Formula	Space group	Case	Method	Remark	Result	experiment
MnAuO3	P21/m	-	HISS	not the ground state	largest on-site spin moment 3.490 μB	-
orthorhombic copper germanate	Pmma, #51	point defect Au_Ge, 1 out of 6	PBEsol+DMFT	not the ground state	maximum long-time d-shell magnetic moment in the paramagnetic phase 0.870 μB; highest instantaneous on-site magnetic moment of the d electrons 0.947 μB	-
VCsCl6	C2/m, #12	-	DFT-PBEsol	doubtful	hole conductivity effective mass (directional harmonic mean) 1.926 m₀	-
TiHf4SSe9	-	point defect Ti_Hf[0] (site 2 of 4) in a sheet, supercell size: 30 atoms	DFT (r2SCAN)	-	z_max − z_min of the atomic positions 3.203 Å; average outward displacement of the defect's nearest neighbors -0.080 Å; maximum host-atom displacement 0.099 Å	-
Ge2STe	P21/m, #11	(010) surface, thickness t = 10.0 Å	DFT (LDA)	doubtful: it includes the strain energy of another functional's geometry	γ_surf 0.40 J/m^2	-
MgMoO4	C2/c	-	DFT (LDA)	-	computed energy band gap 3.05 eV	MgMoO4 (C2/m): band gap = 4.97 eV (single crystal, optical absorption edge)
titanium sesquisulfide (Ti2S3)	P-31c, #163	point defect Ti_i[0], supercell size: 40 atoms	DFT (r2SCAN)	-	maximum host-atom displacement 0.060 Å	-
Si3GeC6	Cm, #8	-	DFT (r2SCAN)	-	enthalpy of formation 0.27 eV/atom	-